[r2SCAN] Zr6O [No. 163]: volume = 20.4 Å³/atom
[r2SCAN] Eu2GeOsO8 [C2]: volume = 12.7 Å³/atom
[r2SCAN] Cu3AlS4 [I-42m]: volume = 17.9 Å³/atom
[r2SCAN] Rb2Tl2PdO6 [No. 12]: volume = 16.9 Å³/atom
[r2SCAN] Ba3Zn4Ge2 [No. 12]: volume = 27.9 Å³/atom
[r2SCAN] Au2ZnIn [No. 59]: volume = 19.8 Å³/atom
[r²SCAN+rVV10] Ca3BiN [No. 194]: volume = 24.5 Å³/atom; vs expt.: Ca3BiN (Pm-3m): volume = 23.36 Å³/atom (diffraction)
[r2SCAN] Cs2YCd3F12 [No. 166]: volume = 20.1 Å³/atom